DFT results

1. elpasolite Rb2KScF6 (Fm-3m): DFT (r2SCAN) band gap pressure coefficient 136 meV/GPa, calculated hydrostatic deformation potential of the gap (dE_g/dlnV) -5.36 eV, calculated volume deformation potential of the minimum direct band gap -5.36 eV, K 39.5 GPa
2. monoclinic FeGeF4 (C2/c, No. 15): r2SCAN+U+rVV10 band gap pressure coefficient -113 meV/GPa, calculated hydrostatic deformation potential of the gap (dE_g/dlnV) 1.84 eV, calculated volume deformation potential of the minimum direct band gap 1.85 eV, d ln M/d ln V 0.00, K 16.3 GPa
3. orthorhombic CuInTeS (I212121, No. 24): r2SCAN+rVV10 band gap pressure coefficient 38.4 meV/GPa, calculated hydrostatic deformation potential of the gap (dE_g/dlnV) -2.39 eV, calculated volume deformation potential of the minimum direct band gap -2.39 eV, K 62.2 GPa
4. tetragonal Zn3MnO4 (I-42m, No. 121): r2SCAN+U band gap pressure coefficient 2.4 meV/GPa, calculated hydrostatic deformation potential of the gap (dE_g/dlnV) -0.34 eV, calculated volume deformation potential of the minimum direct band gap -0.34 eV, d ln M/d ln V 0.03, K 142 GPa
5. tetragonal MgGaAlTe4 (I-4, No. 82): r2SCAN+rVV10 band gap pressure coefficient -65.4 meV/GPa, calculated hydrostatic deformation potential of the gap (dE_g/dlnV) 2.06 eV, calculated volume deformation potential of the minimum direct band gap 0.83 eV, K 31.5 GPa
6. calcium titanate-type magnesium aluminate: DFT (r2SCAN) band gap pressure coefficient 53.5 meV/GPa, calculated hydrostatic deformation potential of the gap (dE_g/dlnV) -11.7 eV, calculated volume deformation potential of the minimum direct band gap -11.7 eV, K 218 GPa [experiment: bulk modulus = 204 GPa (powder, X-ray diffraction in a helium-loaded diamond anvil cell)]
7. triclinic C7H13N3 (P-1, No. 2): r2SCAN+rVV10 band gap pressure coefficient 41.6 meV/GPa, calculated hydrostatic deformation potential of the gap (dE_g/dlnV) -0.45 eV, calculated volume deformation potential of the minimum direct band gap -0.79 eV, K 10.7 GPa
8. monoclinic Tl2Fe2Cl7 (Cm, No. 8): r2SCAN+U+rVV10 band gap pressure coefficient -136 meV/GPa, calculated hydrostatic deformation potential of the gap (dE_g/dlnV) 1.01 eV, calculated volume deformation potential of the minimum direct band gap 0.28 eV, d ln M/d ln V 0.03, K 7.4 GPa
9. monoclinic Cu2CdB2O6 (P21/c, No. 14): DFT (r2SCAN) band gap pressure coefficient -4.7 meV/GPa, calculated hydrostatic deformation potential of the gap (dE_g/dlnV) 0.32 eV, calculated volume deformation potential of the minimum direct band gap 0.46 eV, d ln M/d ln V 0.08, K 68.7 GPa
10. rhombohedral ordered Sr0.5Ca0.5In2O4 (R3m, No. 160): DFT (r2SCAN) band gap pressure coefficient 27.0 meV/GPa, calculated hydrostatic deformation potential of the gap (dE_g/dlnV) -3.46 eV, calculated volume deformation potential of the minimum direct band gap -3.83 eV, K 128 GPa
11. RbGeB3O7 (Pna21): DFT (r2SCAN) band gap pressure coefficient 97.6 meV/GPa, calculated hydrostatic deformation potential of the gap (dE_g/dlnV) -3.01 eV, calculated volume deformation potential of the minimum direct band gap -3.01 eV, K 30.8 GPa
12. C10H22Cl6Ga2Se2 (P-1): r2SCAN+rVV10 band gap pressure coefficient -80.3 meV/GPa, calculated hydrostatic deformation potential of the gap (dE_g/dlnV) 0.87 eV, calculated volume deformation potential of the minimum direct band gap 0.86 eV, K 10.9 GPa
13. orthorhombic rubidium tetrathiotungstate (Pnma, No. 62): r2SCAN+rVV10 band gap pressure coefficient -59.5 meV/GPa, calculated hydrostatic deformation potential of the gap (dE_g/dlnV) 1.12 eV, calculated volume deformation potential of the minimum direct band gap 1.12 eV, K 18.8 GPa
14. rhombohedral Bi6GeSe10 (R-3m, No. 166): r2SCAN+rVV10 band gap pressure coefficient -137 meV/GPa, calculated hydrostatic deformation potential of the gap (dE_g/dlnV) 4.51 eV, calculated volume deformation potential of the minimum direct band gap 4.51 eV, K 32.9 GPa
15. LiSrN (P42/mmc): DFT (r2SCAN) band gap pressure coefficient 9.0 meV/GPa, calculated hydrostatic deformation potential of the gap (dE_g/dlnV) -0.52 eV, calculated volume deformation potential of the minimum direct band gap -2.47 eV, K 58.3 GPa
16. monoclinic SmPtF7 (P21/c, No. 14): DFT (r2SCAN) (remark: 4f levels left out) band gap pressure coefficient 24.9 meV/GPa, calculated hydrostatic deformation potential of the gap (dE_g/dlnV) -1.24 eV, calculated volume deformation potential of the minimum direct band gap -1.57 eV, K 49.7 GPa
17. Sr2SnSe4 (P21/m): r2SCAN+rVV10 band gap pressure coefficient -23.1 meV/GPa, calculated hydrostatic deformation potential of the gap (dE_g/dlnV) 0.75 eV, calculated volume deformation potential of the minimum direct band gap 0.75 eV, K 32.3 GPa
18. monoclinic CoV2Se4 (C2/m, No. 12): DFT (r2SCAN) band gap pressure coefficient -10.5 meV/GPa, calculated hydrostatic deformation potential of the gap (dE_g/dlnV) 0.74 eV, calculated volume deformation potential of the minimum direct band gap 0.74 eV, d ln M/d ln V 0.61, K 70.0 GPa
19. monoclinic Ag2(NH3)(N5)2 (P21/c, No. 14): DFT (r2SCAN) band gap pressure coefficient -106 meV/GPa, calculated hydrostatic deformation potential of the gap (dE_g/dlnV) 2.07 eV, calculated volume deformation potential of the minimum direct band gap 1.84 eV, K 19.5 GPa
20. rhombohedral potassium tetraselenoantimonate (R3c, No. 161): r2SCAN+rVV10 band gap pressure coefficient -56.4 meV/GPa, calculated hydrostatic deformation potential of the gap (dE_g/dlnV) 0.97 eV, calculated volume deformation potential of the minimum direct band gap 0.97 eV, K 17.2 GPa
21. tetragonal tricadmium silicate (P4/nmm, No. 129): DFT (r2SCAN) band gap pressure coefficient 20.0 meV/GPa, calculated hydrostatic deformation potential of the gap (dE_g/dlnV) -2.79 eV, calculated volume deformation potential of the minimum direct band gap -2.79 eV, K 139 GPa
22. rhombohedral Mg3IrO6 (R-3, No. 148): DFT (r2SCAN) band gap pressure coefficient -2.4 meV/GPa, calculated hydrostatic deformation potential of the gap (dE_g/dlnV) 0.34 eV, calculated volume deformation potential of the minimum direct band gap 0.18 eV, d ln M/d ln V 0.14, K 144 GPa
23. monoclinic Y2GeTe4 (C2/m, No. 12): r2SCAN+rVV10 band gap pressure coefficient -60.0 meV/GPa, calculated hydrostatic deformation potential of the gap (dE_g/dlnV) 2.28 eV, calculated volume deformation potential of the minimum direct band gap 2.60 eV, K 38.0 GPa
24. monoclinic Ba2Sc2O5 (C2/c, No. 15): DFT (r2SCAN) band gap pressure coefficient 11.3 meV/GPa, calculated hydrostatic deformation potential of the gap (dE_g/dlnV) -0.66 eV, calculated volume deformation potential of the minimum direct band gap -1.51 eV, K 58.8 GPa
25. hexagonal Ba5O(PO4)3 (P63/m, No. 176): DFT (r2SCAN) band gap pressure coefficient -17.4 meV/GPa, calculated hydrostatic deformation potential of the gap (dE_g/dlnV) 1.20 eV, calculated volume deformation potential of the minimum direct band gap 1.48 eV, d ln M/d ln V 0.06, K 68.6 GPa
26. CuCrAsO6 (P42nm): r2SCAN+U band gap pressure coefficient 14.0 meV/GPa, calculated hydrostatic deformation potential of the gap (dE_g/dlnV) -3.18 eV, calculated volume deformation potential of the minimum direct band gap -3.01 eV, d ln M/d ln V 0.83, K 227 GPa
27. orthorhombic LaAgO3 (Pbcm, No. 57): DFT (r2SCAN) band gap pressure coefficient 10.5 meV/GPa, calculated hydrostatic deformation potential of the gap (dE_g/dlnV) -1.14 eV, calculated volume deformation potential of the minimum direct band gap -1.14 eV, K 109 GPa
28. rhombohedral RbLaSe2 (R-3m, No. 166): r2SCAN+rVV10 band gap pressure coefficient -45.0 meV/GPa, calculated hydrostatic deformation potential of the gap (dE_g/dlnV) 1.63 eV, calculated volume deformation potential of the minimum direct band gap 2.04 eV, K 36.1 GPa
29. triclinic Mg4Sb2O9 (P-1, No. 2): DFT (r2SCAN) band gap pressure coefficient 35.8 meV/GPa, calculated hydrostatic deformation potential of the gap (dE_g/dlnV) -5.38 eV, calculated volume deformation potential of the minimum direct band gap -5.68 eV, K 150 GPa
30. monoclinic BPN3H9 (P21/c, No. 14): r2SCAN+rVV10 band gap pressure coefficient 161 meV/GPa, calculated hydrostatic deformation potential of the gap (dE_g/dlnV) -1.81 eV, calculated volume deformation potential of the minimum direct band gap -2.03 eV, K 11.3 GPa
31. monoclinic RbMnPO4 (P21, No. 4): r2SCAN+U band gap pressure coefficient 18.7 meV/GPa, calculated hydrostatic deformation potential of the gap (dE_g/dlnV) -0.69 eV, calculated volume deformation potential of the minimum direct band gap -0.68 eV, d ln M/d ln V 0.02, K 36.9 GPa
32. cubic silica (I-43m, No. 217): DFT (r2SCAN) band gap pressure coefficient 135 meV/GPa, calculated hydrostatic deformation potential of the gap (dE_g/dlnV) -2.68 eV, K 19.8 GPa [experiment: SiO2 (amorphous, fused silica): bulk modulus = 36.6 GPa]